Computed values

Task: estimate the DFT (PBE) result for zinc-blende MnSe in F-43m.
Answer: theoretical band gap 1.3 eV
In experiments on MnSe (F-43m), the band gap is 3.4 eV (film).

Task: estimate the r2SCAN+U result for TiCr<sub>2</sub>O<sub>6</sub> in P4<sub>2</sub>/mnm, no. 136.
Answer: density 4.66 g/cm^3 and DOS at E<sub>F</sub> 0.191 per eV per atom

Task: estimate the DFT (r2SCAN) result for CuBaH<sub>3</sub> in P6<sub>3</sub>mc, no. 186.
Answer: ΔE<sub>f</sub> -0.4 eV atom⁻¹

Q: What does DFT (r2SCAN) give for Ni<sub>2</sub>ScP<sub>2</sub> in I4/mmm, no. 139?
A: The ΔE<sub>f</sub> is -1.0 eV atom⁻¹.